Simulation summary

Q: What does GFN1-xTB (tight binding) give for gamma-silicon nitride (biaxial ε∥ = -1.6%, (110) plane)?
A: The average volume per atom is 8.8 Å3/atom.
In experiments on unstrained Si3N4 (P63/m), the volume is 10.40 Å³/atom (295 K, diffraction).

Task: estimate the DFT-PBEsol result for TaCuAl [Amm2].
Answer: average volume per atom 14.2 Å3/atom

Q: What does SevenNet-0 (machine-learned potential) give for PtRh2Ni3Al6 [Pmm2] (remark: doubtful: it relaxed to a cell whose proportions differ from the given one's by over 8%)?
A: The average volume per atom is 13.1 Å3/atom.

Q: What does r²SCAN+rVV10+SOC give for B1 lead selenide (rock-salt (B1) input geometry)?
A: The average volume per atom is 28.7 Å3/atom.
Experimentally, it has a volume of 28.71 Å³/atom (diffraction).

Task: estimate the DFT-PBE result for PtCoGe2 [Pmc21].
Answer: average volume per atom 15.0 Å3/atom

Q: What does PET-OMat-S (machine-learned potential) give for Li4NbO4 [I4/m]?
A: The average volume per atom is 11.0 Å3/atom.

Task: estimate the DFT (LDA) result for Li2NiIn [F-43m] (+1.2% biaxial strain in the (111) plane).
Answer: average volume per atom 14.0 Å3/atom

Q: What does PBE+U give for Sr2CoBi2O6 [Cmmm]?
A: The average volume per atom is 15.8 Å3/atom.

Task: estimate the SevenNet-0 (machine-learned potential) result for yttrium oxide [P6/mmm] (P-62m starting geometry).
Answer: average volume per atom 18.9 Å3/atom
In the lab, Y2O3 (Ia-3) shows a volume of 14.81 Å³/atom (diffraction).

Task: estimate the DFT-PBE result for Cu3In2GaO6 [C2/m].
Answer: average volume per atom 13.4 Å3/atom

Q: What does DFT-PBEsol give for Ti3Mo3Co7 [R3m] (biaxial ε∥ = +1.5%, (11-20) plane)?
A: The average volume per atom is 12.5 Å3/atom.

Q: What does DFT-PBE give for PZT 50/50 [Pmm2] (biaxial ε∥ = -2.25%, (100) plane)?
A: The average volume per atom is 13.6 Å3/atom.

Q: What does DFT-PBE give for FePt2Ni [P4/mmm] (biaxial ε∥ = +1%, (110) plane)?
A: The average volume per atom is 13.9 Å3/atom.

Q: What does DFT-r2SCAN give for diopside (CaMgSi2O6) [C2/c] (-1% biaxial strain in the (001) plane)?
A: The average volume per atom is 10.8 Å3/atom.
In the lab, unstrained CaMgSi2O6 (C2/c) shows a volume of 10.98 Å³/atom (diffraction).

Q: What does DFT-PBEsol give for LaScO3 [P3m1] (at 4 GPa)?
A: The average volume per atom is 13.2 Å3/atom.
In the lab, LaScO3 (Pnma) at ambient pressure shows a volume of 13.31 Å³/atom (diffraction).

Q: What does PET-MAD-S 1.6 (machine-learned potential) give for tetragonal hafnium oxide (biaxial ε∥ = +1.5%, (001) plane)?
A: The average volume per atom is 11.4 Å3/atom.
In experiments on unstrained HfO2 (P21/c), the volume is 11.53 Å³/atom (diffraction).

Q: What does MACE-MPA-0 (machine-learned potential) give for Ti2PdZn [P4/mmm]?
A: The average volume per atom is 15.7 Å3/atom.

Q: What does SevenNet-l3i5 (machine-learned potential) give for gallium vanadate [Cmmm] (at 15 GPa)?
A: The average volume per atom is 9.6 Å3/atom.

Task: estimate the PET-MAD-S 1.6 (machine-learned potential) result for MgBi2O5 [Cmcm] (at 6 GPa).
Answer: average volume per atom 14.7 Å3/atom

Task: estimate the DFT (LDA) result for In5GaN6 [P3m1].
Answer: average volume per atom 14.4 Å3/atom

Task: estimate the DFT-r2SCAN result for GeSn2 [P-3m1] (at 4.5 GPa).
Answer: average volume per atom 28.8 Å3/atom

Q: What does MACE-MPA-0 (machine-learned potential) give for AgCuGa2Se4 [I-4] (-2.25% [110] uniaxial strain)?
A: The average volume per atom is 24.0 Å3/atom.

Q: What does GFN1-xTB (tight binding) give for GaP [R-3m]?
A: The average volume per atom is 23.6 Å3/atom.
In experiments on GaP (F-43m), the volume is 20.24 Å³/atom (diffraction).

Q: What does Vashishta (force field) give for zincblende indium phosphide [F-43m] (biaxial ε∥ = -1%, (001) plane)?
A: The average volume per atom is 25.0 Å3/atom.
Measurements on unstrained InP (F-43m) find a volume of 25.03 Å³/atom (diffraction).

Q: What does PBE+U give for Li2MnPtO4 [P2/c]?
A: The average volume per atom is 10.3 Å3/atom.

Task: estimate the PET-OMAD-S (machine-learned potential) result for cuprite cuprous oxide (biaxial ε∥ = +1.2%, (111) plane).
Answer: average volume per atom 12.6 Å3/atom
Experiment gives unstrained Cu2O (Pn-3m) a volume of 12.97 Å³/atom (diffraction).

Q: What does DFT-PBEsol give for rock-salt SrTe [Fm-3m]?
A: The average volume per atom is 36.2 Å3/atom.

Task: estimate the PET-OMAD-S (machine-learned potential) result for In2AlP2Sb [Imm2] (+1.5% biaxial strain in the (100) plane).
Answer: average volume per atom 26.9 Å3/atom

Task: estimate the DFT-PBEsol result for InGa3B2P6 [P3m1].
Answer: average volume per atom 17.9 Å3/atom

Task: estimate the DFT-r2SCAN result for delafossite AgTaN2 [R-3m].
Answer: average volume per atom 13.5 Å3/atom

Q: What does PW91 give for ZrHfMo4N6 [P-3m1]?
A: The average volume per atom is 10.7 Å3/atom.

Q: What does GFN1-xTB (tight binding) give for Co2Ni2GeSi3 [Pm] (-2% uniaxial strain along [001])?
A: The average volume per atom is 12.9 Å3/atom.